Computed values

Task: estimate the DFT (PBEsol) result for neutral interstitial lithium in rhombohedral SrMgSe2 [R-3m] (biaxial ε∥ = -1.5% in (0001) ({111} in cubic indices), 28 atoms/cell, μi from the pure elements) (remark: doubtful).
Answer: formation energy 0.71 eV

Task: estimate the PET-OMAD-S+D3(BJ) (machine-learned potential) result for monoclinic Hf2Sn2Se3S5 [Cm].
Answer: volume per atom 21.9 Å³/atom

Q: What does rev-vdW-DF2 give for an atomically thin sheet of alpha-GeS (2-layer stack)?
A: The cleaving energy is 0.53 J/m2.

Q: What does DFT-LDA give for the neutral aluminum self-interstitial in monoclinic Al5BP6 [Cm] (calculated in a cell of 36 atoms) (remark: doubtful)?
A: The net spin magnetic moment per cell is 0.213 μ_B and the largest atomic spin magnetic moment is 0.017 μ_B.

Q: What does r2SCAN+D3(BJ)-ATM give for the (100) surface of α-MgH2 [P42/mnm] (11.2 Å film)?
A: The E_vac − E_CBM is 2.45 eV.

Q: What does DFT-LDA give for a (110) surface slab of GaP (roughly 8 Å in thickness, outermost P sites occupied by Sb)?
A: The ionisation energy is 4.33 eV.

Q: What does DFT-LDA give for a (10-10)-oriented surface of trigonal Zr2TaC3 [P-3m1] (8.4 Å thick film) (remark: doubtful: it includes the strain energy of another functional's geometry)?
A: The surface formation energy is 3.71 J/m2.

Q: What does rev-vdW-DF2 give for an atomically thin sheet of orthorhombic FeAlO2Cl2 [Pmm2] (2-layer stack) (remark: not the ground state; doubtful)?
A: The cleaving energy is 0.24 J/m2.

Q: What does rev-vdW-DF2 give for a (100)-oriented surface of orthorhombic PdPtGeSi [Pmn2_1] (5.4 Å thick film) (remark: doubtful: it includes the strain energy of another functional's geometry)?
A: The surface formation energy is 1.52 J/m2.

Q: What does DFT (PBE) give for a (11-20)-oriented surface of rhombohedral Cs2PtCl3I3 [R3m] (4.0 Å thick film)?
A: The computed minimum direct band gap is 1.631 eV.

Task: estimate the DFT (PBEsol) result for Co substituting for Ni in Ni3Si [Pm-3m] (1 in 24) (remark: doubtful).
Answer: density of states N(E) averaged over approximately EF ± 0.4 eV 0.558 states/eV per atom

Task: estimate the DFT (PBEsol) result for trigonal Mo2Co2NiSi4 [P3m1].
Answer: unit-cell edge length a 3.746 Å, lattice parameter c 9.959 Å, calculated density 6.596 g/cc, average nearest-neighbor distance ⟨dNN⟩ 2.313 Å and shortest interatomic contact 2.277 Å

Q: What does HSE06@PBE give for the (11-20) surface of InAlN2 [P3m1] (10.0 Å film)?
A: The computed E_gap is 1.96 eV.
Experimentally, Al0.5In0.5N (alloy, wurtzite, P63mc) has an optical gap of 2.56 eV (film, sputtered on sapphire, degenerate n-type 10^20-10^21 cm-3, Burstein-Moss shifted).

Task: estimate the r2SCAN meta-GGA result for tetragonal IrFe2Ni [P4/mmm].
Answer: net spin moment 1.92 μB per atom

Q: What does MEAM (force field) give for a (110)-oriented surface of B2 CoAl (8.1 Å thick film)?
A: The surface formation energy is 1.79 J/m2.

Q: What does revPBE+D3(BJ) give for an atomically thin sheet of 6R-PbI2 (1 layer thick)?
A: The me* is 0.28 m_0.

Task: estimate the DFT (PBE) result for a (111)-oriented surface of alpha-Li2O (8.0 Å thick film).
Answer: ionisation energy 3.93 eV

Q: What does PET-MAD-S 1.6 (machine-learned potential) give for orthorhombic AlIn2GaAs2Sb2 [Pmm2]?
A: The formation energy from the elements is -0.31 eV per atom.

Q: What does DFT (PBE) give for a sheet of 1T-TiSe2 [P-3m1] (1 layer) (remark: doubtful: it includes the strain energy of another functional's geometry)?
A: The formation energy from the elements is -1.12 eV per atom.

Q: What does DFT (PBEsol) give for germanium at the silicon position (next to 1 Mo, 3 Nb, 9 Si and 1 Ti) in orthorhombic TiNb2MoSi8 [C222] (substitution level 1/16)?
A: The density of states N(E) averaged over approximately EF ± 0.4 eV is 0.383 states/eV per atom.

Task: estimate the WC result for a (100)-oriented surface of tetragonal TiVO4 [P-42_1m] (9.1 Å thick film) (remark: doubtful).
Answer: density of states N(E) averaged over approximately EF ± 0.2 eV 0.211 states/eV per atom and spin polarisation of the electronic states near the Fermi level 99.07 %

Task: estimate the DFT (PBE) result for a neutral gallium vacancy defect in a sheet of NiGa2S4 (calculated in a cell of 28 atoms).
Answer: net spin magnetic moment per cell 5 μ_B and largest atomic spin magnetic moment 1.009 μ_B

Q: What does DFT (PBEsol) give for hexagonal MnB2 [P6/mmm]?
A: The unit-cell edge length a is 2.987 Å and the lattice parameter c is 2.881 Å.
Measurements on it find a = 3.007, c = 3.037 Å (diffraction).

Q: What does DFT (PBEsol) give for silicon at the arsenic position (site 2 of 2) in monoclinic NiAs [Cm] (substitution level 1/18)?
A: The unit-cell edge length a is 6.203 Å, the b-axis lattice constant is 10.68 Å, the lattice parameter c is 4.983 Å, the average nearest-neighbor distance at the 6-coordinate dopant site is 2.320 Å and the relative change in volume per atom is -0.665 %.